Simulation summary

At the HSE12 level, Au2Ag8InSb (C2/m) (at 10 GPa) (remark: doubtful) shows a density of states within about 0.4 eV of the Fermi level of 0.184 states/eV per atom.
Experimentally, MgZn2O3 (alloy, P63mc) has a band gap of 3.99 eV (film, optical transmission). According to HSE, MgZn2O3 (I4/mmm) (+2.25% biaxial strain in the (001) plane) has a calculated smallest direct gap of 4.232 eV.
At the r²SCAN+SOC level, CaHfPt2Sn (I-4m2) shows a density of states within about 0.2 eV of the Fermi level of 0.588 states/eV per atom.
At the HSE level, Ti2Pt2PbSi (P-4m2) shows a formation energy of -0.86 eV per atom.
At the GFN1-xTB (tight binding) level, PbGe8C (R3m) shows a density of states within about 0.2 eV of the Fermi level of 0.194 states/eV per atom.
According to GGA-PBEsol, Ti6N (P-31m) (remark: without LO-TO splitting) has a highest zone-center phonon of 575 cm⁻¹.
At the rigid-ion Morse (force field) level, Al4GeO8 (C2/m) (uniaxial [100] strain of -2%) shows an energy relative to the unstrained cell of 1.653 meV/atom and a uniaxial stress, positive in tension of -2.773 GPa.
According to LDA, Nb5As2P3 (P-6m2) has a density of states within about 0.2 eV of the Fermi level of 0.254 states/eV per atom.